CsVCl3 (P63/mmc): theory against experiment

Lattice constant c
- calculated, PBEsol: 5.762 Å
- experiment: 6.03 Å (CsNiCl3 type)
- experiment: 5.989 Å (diffraction)

Lattice constant a
- calculated, PBEsol: 7.172 Å
- experiment: 7.23 Å (hexagonal, CsNiCl3 type)
- experiment: 7.187 Å (diffraction)

Volume
- calculated, r2SCAN: 27.69 Å³/atom
- calculated, MACE-MPA-0 (machine-learned potential): 28.05 Å³/atom
- calculated, r2SCAN+U: 28.04 Å³/atom
- calculated, r2SCAN+U+rVV10: 26.8 Å³/atom
- calculated, PET-OMat-S (machine-learned potential): 29.79 Å³/atom
- calculated, r2SCAN+rVV10: 26.46 Å³/atom
- calculated, PBEsol: 25.66 Å³/atom
- experiment: 27.28 Å³/atom (diffraction)
- experiment: 26.79 Å³/atom (diffraction)